ordered Mg0.5Zn0.5O in Cm, +4.5% uniaxial strain along [001]; DFT-PBE; lattice parameter a: 10.61 Å; b lattice parameter: 6.490 Å; c-axis lattice parameter: 8.073 Å; ρ_calc: 4.064 g/cm3; average nearest-neighbor distance ⟨dNN⟩: 1.998 Å; shortest Zn–neighbor distance in the first coordination shell: 2.008 Å
beta-Ge3N4; DFT-PBE; lattice parameter a: 8.122 Å; c-axis lattice parameter: 3.111 Å; ρ_calc: 5.118 g/cm3; average nearest-neighbor distance ⟨dNN⟩: 1.852 Å; shortest N–neighbor distance in the first coordination shell: 1.850 Å; maximum distance from N to its first-shell neighbors: 1.863 Å; vs expt.: a = 8.032 Å (powder diffraction); Ge3N4 (phase not stated): density 5.25 g/cm³ (300 K)